DFT results

* rhombohedral indium gallium phosphide (InGaP<sub>2</sub>) (R3m), +2% biaxial strain in the (0001) plane: DFT (PBE) electron effective mass 0.05 electron masses; vs expt.: InGaP2 (alloy, F-43m): electron mass = 0.092 m_e (film, optically detected cyclotron resonance)
* monoclinic Ge<sub>2</sub>Sb<sub>2</sub>Se<sub>5</sub> (Cm), -0.8% biaxial strain in the (010) plane: r2SCAN meta-GGA volume 26 Å³ per atom
* Ge2SbGaTe5 (P3m1), -0.5% biaxial strain in the (0001) plane: rev-vdW-DF2 density of states within about 0.2 eV of the Fermi level 0.318 states/eV per atom, energy relative to the unstrained cell 0.384 meV/atom, mean in-plane stress, positive in tension -0.338 GPa
* CoPt2Ni (Cmmm), -1% biaxial strain in the (010) plane: DFT (PBEsol) magnetic moment 0.8 μB per atom
* hexagonal Rb<sub>2</sub>CO<sub>3</sub> (P6<sub>3</sub>/mcm): rSCAN formation energy -1.8 eV per atom; vs expt.: Rb2CO3 (β): formation enthalpy = -269.6 kcal/mol (298 K)
* AgScO2 (I41/amd): vdW-DF formation energy -2.3 eV per atom
* CsCl-type NdCd, -1% biaxial strain in the (110) plane: DFT (PBEsol) volume 27 Å³ per atom
* trigonal magnesium zinc oxide (MgZnO<sub>2</sub>) (P3m1), +2.4% uniaxial strain along [0001]: DFT-LDA energy relative to the unstrained cell 2.477 meV/atom, uniaxial stress, positive in tension 3.146 GPa